## PbWO<sub>4</sub> (P2<sub>1</sub>3, No. 198)
PET-OMat-S (machine-learned potential) results
lowest zone-center optical phonon frequency (negative if imaginary): 43.65 1/cm

## InNi<sub>2</sub>AuSb (P3m1, No. 156)
DFT-PBEsol results
mean atomic volume: 17 A^3/atom

## Al<sub>2</sub>Cu<sub>4</sub>Y (I4/mmm, No. 139)
PET-MAD-S 1.6 (machine-learned potential) results
G<sub>H</sub>: 60.24 GPa
Young's modulus E in the Hill approximation: 152.6 GPa
C11: 208.6 GPa
C12: 82.63 GPa
C13: 39.23 GPa
C33: 240.0 GPa

## Ga<sub>6</sub>Ba (Cmcm, No. 63)
PET-OMAD-S (machine-learned potential) results
remark: without LO-TO splitting
ω<sub>max</sub>(Γ): 198 1/cm

## CdNb<sub>4</sub>C<sub>2</sub>As (P-6m2, No. 187)
PET-OMAD-S (machine-learned potential) results
G<sub>H</sub>: 75.07 GPa
Young's modulus E in the Hill approximation: 193.1 GPa
C11: 260.6 GPa
C12: 89.15 GPa
C13: 110.1 GPa
C33: 215.6 GPa

## α-WO<sub>3</sub> (P4/ncc, No. 130)
TPSSh results
remark: doubtful: the cell's symmetry or starting geometry may have kept it from a lower structure
calculated direct gap E<sub>g</sub>,dir: 1.330 eV
median energy of optical transitions: 5.320 eV
experiment: WO3 (P21/c): smallest direct gap 3.5 eV (direct optical gap, photoelectrochemical)

## InPd<sub>5</sub>Zr<sub>4</sub> (P4/mmm, No. 123)
SevenNet-l3i5 (machine-learned potential) results
E<sub>form</sub>: -0.6 eV atom⁻¹

## Al<sub>2</sub>Mn<sub>3</sub>PdZr<sub>2</sub> (P3m1, No. 156), +1.6% (10-10) biaxial strain, out-of-plane dimension fixed
DFT-r2SCAN results
remark: doubtful
strain energy per atom: 6.494 meV atom⁻¹
average in-plane normal stress (+ tensile, − compressive): 3.672 GPa

## CdZnS2 (P3m1)
DFT-r2SCAN results
mean atomic volume: 22 A^3/atom

## CeLi2In (P4/mmm), +1.5% shear strain between [001] and [100]
DFT-r2SCAN results
DOS near E<sub>F</sub> (about ±0.2 eV): 1.150 states/eV per atom
average Fermi velocity: 2.481 10⁵ m/s
strain energy per atom: 0.497 meV atom⁻¹
shear stress τ: 0.465 GPa

## Nb3VO10 (P1)
PET-OMAD-S (machine-learned potential) results
mean atomic volume: 12 A^3/atom

## Re<sub>3</sub>S<sub>4</sub>Se<sub>2</sub> (P3m1, No. 156)
LAK results
DOS near E<sub>F</sub> (about ±0.2 eV): 0.896 states/eV per atom

## Sb<sub>2</sub>Se<sub>2</sub>S (R3m, No. 160)
vdW-DF-cx results
calculated E<sub>g</sub>: 0.3 eV
experiment: Sb2Se2S (alloy, Pnma): band gap 1.25 eV (nanostructure, optical absorption)

## HgNiPt<sub>4</sub> (P4/mmm, No. 123)
MACE-MPA-0 (machine-learned potential) results
bulk modulus: 204 GPa

## TiLi<sub>2</sub>Ag<sub>2</sub>S<sub>4</sub> (I-42m, No. 121)
DFT-r2SCAN results
strong-absorption edge at α = 10 × 10⁴ cm⁻¹: 2.510 eV
reflectance R at λ = 589 nm: 24.48 %
589 nm refractive index: 2.959
imaginary part of the refractive index at 589 nm: 0.004
193 nm refractive index: 2.033
imaginary part of the refractive index at 193 nm: 0.940

## Y<sub>2</sub>CaO<sub>4</sub> (Fd-3m, No. 227)
WC results
calculated direct gap E<sub>g</sub>,dir: 4.290 eV

## Ga<sub>5</sub>Al<sub>3</sub>Ca<sub>2</sub> (C222, No. 21)
r2SCAN+SOC results
mean atomic volume: 20 A^3/atom

## PbSiCl<sub>6</sub> (Fm-3m, No. 225)
DFT (LDA) results
E<sub>form</sub>: -1.1 eV atom⁻¹

## CoTi<sub>6</sub>S<sub>2</sub> (P-62m, No. 189)
DFT-r2SCAN results
mean atomic volume: 14 A^3/atom

## litharge (PbO), +2% [110] uniaxial strain, lateral dimensions fixed
r2SCAN+rVV10 results
avg. NN distance r<sub>NN</sub>: 2.326 angstrom
shortest Pb–X distance (X in the first shell): 2.326 angstrom
longest Pb bond length in the first coordination shell: 2.326 angstrom

## C<sub>4</sub>H<sub>5</sub>BrClN<sub>3</sub> (P-1, No. 2), +4.5% isotropic strain within the (001) plane
rVV10 results
remark: doubtful
harmonic mean of the directional hole effective masses: 2.368 m_0

## AgCrTi<sub>2</sub> (P4/mmm, No. 123)
DFT-r2SCAN results
calculated density: 6.868 g/cc
avg. NN distance r<sub>NN</sub>: 2.651 angstrom
a-axis lattice constant: 3.050 angstrom
lattice parameter c: 6.644 angstrom
mean Ti-site bond distance (CN = 13): 2.834 angstrom

## RuGe (C2/m, No. 12)
rVV10 results
calculated E<sub>g</sub>: 0.0 eV
experiment: RuGe (B20 cubic, P213): band gap 0.15 eV (ceramic, electrical resistivity)

## IrRuVSi<sub>3</sub> (Pmm2, No. 25)
OFR2 results
DOS near E<sub>F</sub> (about ±0.2 eV): 0.609 states/eV per atom